First-principles data

Compound  Space group  Case  experiment  Functional  Volume [Å³/atom]
Zr3MgAs  Pm-3m  -  -  HSE06  25.1
L12 Ir3Zr  -  -  volume 15.33 Å³/atom (diffraction)  PBEsol  15.2
SnTa2  I4/mmm  -  -  r²SCAN+SOC  18.9
B2 PtSc  -  -  volume 17.45 Å³/atom (diffraction)  r2SCAN  17.8
Heusler AlCo2Ta  -  -0.75% biaxial strain in the (001) plane  -  PBEsol  12.7
SnTiGe2O8  Imm2  -  -  r2SCAN  10.3
AgGaAl5  P4/mmm  -  -  PBEsol  17.5
Mg2Hg2S3Se  R3m  -  -  PBEsol  24.7